Q: What does LC-ωPBE give for PbSe in P63mc?
A: The calculated energy gap is 3.94 eV.
As measured, PbSe (phase not stated) has a band gap of 0.26 eV (300 K, thermal band gap).

Task: estimate the DFT-r2SCAN result for Li2Ta2SeS3 in P3m1.
Answer: CBM effective mass 0.50 mₑ

Task: estimate the EAM (force field) result for hcp Mo (remark: doubtful: it relaxed to a cell whose proportions differ from the given one's by over 8%).
Answer: energy relative to the body-centred cubic (bcc) structure 153.9 meV/atom

Task: estimate the DFT-HSE06 result for Co6Mg3Al2Si in Immm (at 4.5 GPa).
Answer: density of states N(E) averaged over approximately E_F ± 0.4 eV 0.201 states/eV per atom

Task: estimate the SevenNet-0 (machine-learned potential) result for LiAuCl2 in R-3m.
Answer: C44 2.05 GPa, Poisson's ratio (Hill) 0.379, isotropic aggregate V_P 2.221 km s⁻¹, v_t (polycrystal) 0.980 km s⁻¹ and Debye temperature from elastic wave velocities 112.7 K

Q: What does AM05 give for BaLaN in P4/nmm?
A: The calculated energy gap is 0.00 eV.

Task: estimate the DFT-HSE06 result for NaLiSnTeO6 in R3.
Answer: onset energy of strong light absorption (abs. coeff. 10/μm) 5.708 eV, reflectance at 589 nm 6.979 %, RI at 589 nm 1.718, extinction coefficient at 589 nm 0.000, RI at 193 nm 2.001 and extinction coefficient at 193 nm 0.312

Q: What does rSCAN give for β-O in R-3m?
A: The total magnetic moment per atom is 1.00 μB/atom.

Task: estimate the rev-vdW-DF2 result for Fe7Co3PdNi3 in P4mm.
Answer: density of states N(E) averaged over approximately E_F ± 0.4 eV 1.035 states/eV per atom, spin polarization around the Fermi energy -43.18 % and maximum spin magnetic moment on a single atom 2.690 Bohr magnetons

Q: What does DFT-HSE06 give for CrTi2Te4 in C2/m (spins up-up-down)?
A: The maximum spin magnetic moment on a single atom is 3.453 Bohr magnetons.

Task: estimate the evGW0@PBEsol result for monoclinic Ba2BiTaO6 (+0.75% uniaxial strain along [001]).
Answer: calculated lowest direct band-gap energy E_dir 3.607 eV and optical transition energy (median) 8.034 eV
In the lab, Ba2BiTaO6 (R-3) shows a band gap of 3.2 eV (film, 40 nm, optical absorption).

Q: What does SevenNet-0 (machine-learned potential) give for La3Zn2Ga4 in C2/m?
A: The E_form is -0.61 eV/atom.

Task: estimate the DFT-HSE06 result for double perovskite Sr2YSbO6 (at 8 GPa).
Answer: calculated energy gap 6.24 eV

Q: What does DFT-PBEsol give for PdPt3Si4 in P-1 (-3% uniaxial strain along [100])?
A: The calculated energy gap is 0.00 eV.

Task: estimate the DFT-HSE06 result for Ti2NbVSi4 in Pmmm (remark: doubtful: it includes the strain energy of another functional's geometry).
Answer: E_form -0.50 eV/atom

Task: estimate the HISS result for MnFeRhGe in F-43m (-2.4% biaxial strain in the (111) plane) (remark: doubtful: the cells may be in different spin or electronic states, so their differences needn't come from the stated change).
Answer: total magnetic moment per atom 1.59 μB/atom